DFT-r2SCAN run on OsP4 (C2/m, monoclinic), NSP calculation finished: theoretical band gap = 0.00 eV [experiment: OsP4 (r, CdP4 type, P21/c): band gap = 0.4 eV (powder, 300 to 500 K, thermal gap, twice the resistivity activation energy, resistivity vs temperature)]
DD-RSH-CAM run on KBePO4 (Pna21, orthorhombic) finished: theoretical excess of the least direct gap over the band gap by DD-RSH-CAM = 0.00 eV
r2SCAN+U run on Li4Fe2Ti2O9 (Cmmm) finished: largest atomic moment = 3.92 μB, magnetisation = 0.00 T, lead of parallel spins over the best other order = -208 meV per magnetic atom
DFT-r2SCAN run on LaIrIn (P-62m) finished: net magnetic moment = 0.00 μB per atom
DFT-HSE06 run on KAsF6 (R-3) finished: theoretical band gap = 8.24 eV
DFT-r2SCAN run on Ti2FeCu2 (I4/mmm, tetragonal), element: H finished: mean binding energy of the H that fills it = 0.19 eV
DFT-r2SCAN run on Ni2Be3 (I4/mmm, tetragonal) finished: shear modulus = 98 GPa, Young's modulus = 250 GPa
DFT-r2SCAN run on CoFeO2(OH)2 (Pm, monoclinic) finished: density = 4.90 g/cm³, energy above competing phases = 37 meV/atom, cohesive energy = 4.49 eV/atom
r2SCAN+U run on Ag3CrO4 (Amm2, orthorhombic) finished: formation energy = -0.87 eV per atom
DFT-PBE run on LaBiMn2O6 (Pmn21, orthorhombic) finished: density = 7.52 g/cm³, energy above competing phases = 65 meV/atom, cohesive energy = 5.33 eV/atom, states at Fermi level = 0.13 per eV per atom
DFT-r2SCAN run on B2 HfIr (Pm-3m, cubic) finished: net magnetic moment = 0.00 μB per atom
DFT-r2SCAN run on Fe2SiP (Pmn21) finished: net magnetic moment = 0.00 μB per atom
r2SCAN+U run on RbFe2F7 (Pmc21, orthorhombic) finished: volume = 14.5 Å³ per atom
GW (G0W0@r2SCAN) run on Zr3N4 (Pnma) finished: theoretical band gap = 0.57 eV [experiment: band gap = 1.8 eV (optical absorption)]
DFT-HSE06 run on Cs2AuSb (Cmcm) finished: theoretical least direct gap = 1.85 eV
DFT-r2SCAN run on Mn4Ni3Be5 (P-6m2, hexagonal) finished: density = 5.73 g/cm³, cohesive energy = 4.01 eV/atom, states at Fermi level = 0.53 per eV per atom
DFT-r2SCAN run on Fe3Ir4Al (P4/mmm, tetragonal) finished: formation energy = -0.41 eV per atom
DFT-r2SCAN run on Cs2Ru2O9 (R-3m, rhombohedral) finished: density = 3.85 g/cm³, energy above competing phases = 194 meV/atom, cohesive energy = 3.99 eV/atom
DFT-r2SCAN run on RbMgBe2F7 (R-3m, rhombohedral) finished: density = 2.68 g/cm³, energy above competing phases = 71 meV/atom, cohesive energy = 4.97 eV/atom
r2SCAN+U run on BaSrVO4 (P4/nmm, tetragonal) finished: largest atomic moment = 0.77 μB, magnetisation = 0.00 T, lead of parallel spins over the best other order = -57 meV per magnetic atom
r2SCAN+D4 run on La2Rh2CdH5 (P4/mbm, tetragonal) finished: formation energy = -0.52 eV per atom
DD-r2SCANH with spin-orbit coupling run on CsTl2LaF6 (P-3m1, trigonal) finished: excess of the least direct gap over the band gap by DD-r2SCANH = 0.18 eV
r2SCAN+U+rVV10 run on MnWBr5 (C2221, orthorhombic) finished: largest atomic moment = 4.50 μB, magnetisation = 0.45 T
DFT-HSE06 run on AgInSe2 (Pna21, orthorhombic) finished: theoretical band gap = 1.04 eV [experiment: AgInSe2 (chalcopyrite, I-42d): band gap = 1.24 eV]